DFT results

- V3CoGaTe8 (R3m): r²SCAN (remark: doubtful: it includes the strain energy of another functional's geometry) formation energy -0.39 eV per atom
- HgGaTe$_2$ (I4/mcm, tetragonal): r²SCAN formation energy -0.15 eV per atom
- Ni2Si (Fm-3m): PET-OMat-S (machine-learned potential) volume 12.5 Å³ per atom; vs experiment: Ni2Si (P63/mmc): volume = 10.51 Å³/atom (diffraction)
- Li$_4$Cu$_3$ (I4/mmm, tetragonal): HSE06 volume 14.5 Å³ per atom
- YPtSiGe (Cm): SCAN+rVV10 (remark: doubtful: it includes the strain energy of another functional's geometry) energy relative to the C2/m order 4.116 meV/atom
- ScCoGa$_5$ (P4/mmm, tetragonal): r²SCAN formation energy -0.45 eV per atom
- YHfTaO6 (P-31c): PBEsol shear modulus (Hill average) 75.95 GPa, Young's modulus (Hill average) 196.8 GPa, elastic constant C11 322.4 GPa, elastic constant C12 152.7 GPa, elastic constant C13 106.6 GPa
- Fe$_2$Co$_9$Pd (P3m1, trigonal), +1% uniaxial strain along [0001]: EAM (force field) energy relative to the unstrained cell 0.881 meV/atom, uniaxial stress, positive in tension 2.418 GPa
- AgTeO3 (P21/m): GW (G0W0 from PBEsol) calculated band gap 2.49 eV
- Hg4STe3 (P-43m), -0.75% biaxial strain in the (001) plane: SevenNet-l3i5+D3(BJ) (machine-learned potential) energy relative to the unstrained cell 0.271 meV/atom, mean in-plane stress, positive in tension -0.176 GPa
- MgTaCu$_4$ (F-43m, cubic): optB88-vdW calculated band gap 0.00 eV
- MgLa2CoO6 (R-3): PBEsol volume 11.2 Å³ per atom
- TaPd (P4/nmm, tetragonal), +3% biaxial strain in the (001) plane, other dimensions held: HSE06 density of states within about 0.2 eV of the Fermi level 0.354 states/eV per atom, mean Fermi velocity 6.800 10⁵ m/s
- ordered ZnGa$_{0.5}$Al$_{0.5}$ (C2/m, monoclinic), +1.2% biaxial strain in the (001) plane: HSE06 mean in-plane stress, positive in tension 1.877 GPa
- YAgGa (C2/m, monoclinic): PBEsol volume 20.4 Å³ per atom
- C$_3$H$_8$ClNO$_4$ (P2$_1$/c, monoclinic), at 4 GPa: SCAN+rVV10 (remark: doubtful) hole mass (harmonic mean over directions) 3.222 m_e
- Sr$_2$GaP$_2$O$_8$F$_2$ (P2$_1$/c, monoclinic), +1.5% biaxial strain in the (001) plane, other dimensions held: r²SCAN (remark: without LO-TO splitting) highest zone-center phonon 1057 cm⁻¹
- La3Pt2AuIn3 (P-62m): HSE06 lowest optical phonon at the zone centre (negative if imaginary) 65.02 cm⁻¹
- ordered Al$_{0.5}$Ga$_{1.5}$O$_3$ (R3, rhombohedral): r²SCAN calculated smallest direct gap 4.308 eV; vs experiment: Al0.5Ga1.5O3 (alloy, monoclinic beta, C2/m): band gap = 5.15 eV (film, XPS energy loss onset)
- As$_5$P, nanosheet, +1.5% biaxial strain in its plane: HSE06 (remark: doubtful: the k-points may have missed a band edge, or a crossing of bands) electron affinity 3.54 eV
- C$_{20}$H$_{28}$O$_4$ (P-1, triclinic): LDA (remark: doubtful: it includes the strain energy of another functional's geometry) formation energy -0.22 eV per atom
- LuZnPO (R-3m, rhombohedral), -2.4% uniaxial strain along [0001]: HSE06 volume 15.8 Å³ per atom
- C8H6F4 (P-1): PBE0 calculated band gap 5.39 eV
- C$_{14}$H$_4$S$_{12}$ (P-1, triclinic): HISS calculated smallest direct gap 2.423 eV